DFT results

Crystal & Space group & System & Theory & Remark & Result & observed \\
\hline
C1 N4 Nb3 Ta2 & P3m1, No. 156 & lattice parameters set to Ta$_{2}$W$_{3}$CN$_{4}$ values & DFT-PBEsol & - & calculated energy gap 0.0 eV & - \\
Ru6 Ta1 W1 & P-6m2, No. 187 & - & PET-MAD-S 1.6 (machine-learned potential) & - & enthalpy of formation -0.2 eV atom⁻¹ & - \\
21R-silicon carbide & - & +1.2% [1-100] uniaxial strain & DFT-PBEsol & without LO-TO splitting & top zone-centre optical mode 934 cm^-1 & unstrained SiC (3-layer polytype, F-43m): highest zone-centre phonon = 795 cm⁻¹ (Raman) \\
cupric oxide & P4$_{2}$/mmc, No. 131 & uniaxial ε_[100] = -2.4%, ε$_{⊥}$ = 0 & DFT (LDA) & without LO-TO splitting & top zone-centre optical mode 570 cm^-1 & unstrained CuO (monoclinic (tenorite), C2/c): highest zone-centre phonon = 625 cm⁻¹ (powder, 300 K, Raman spectroscopy) \\
Al2 Ga1 N6 Y3 & P3m1, No. 156 & - & r²SCAN+SOC & - & enthalpy of formation -1.3 eV atom⁻¹ & - \\
Ge1 O6 Sr2 Ti1 & Fm-3m, No. 225 & - & HISS & doubtful & electron effective mass m* 1.46 m_0 & - \\
Ga1 Ru1 Sr2 & R3m, No. 160 & - & PET-MAD-S 1.6 (machine-learned potential) & - & wavenumber of the lowest-lying optical phonon at the Brillouin zone centre (negative if imaginary) 75.38 cm^-1 & - \\
Ga1 In1 P1 Sb1 & Cc, No. 9 & - & DFT-PBEsol & - & mean atomic volume 27 Å³ per atom & - \\